Calculated properties

formula  space group  system  functional  mean atomic volume [Å^3/atom]  expt.
InPd₃Ca₂  R-3m, #166  -  hybrid DFT (HSE06)  20.6  -
Al₂BaO₄  Ama2, #40  -  MACE-MPA-0 (machine-learned potential)  15.5  Al2BaO4 (P6322): volume = 14.82 Å³/atom (diffraction)
rhombohedral Sb₂Te₃  R-3m, #166  +0.8% [1-100] uniaxial strain  HSE06+D3(BJ)  30.4  unstrained Sb2Te3 (R-3m): volume = 31.24 Å³/atom (diffraction)
PbBaO₃  R3m, #160  -  DFT (LDA)  15.2  PbBaO3 (C2/m): volume = 15.47 Å³/atom (diffraction)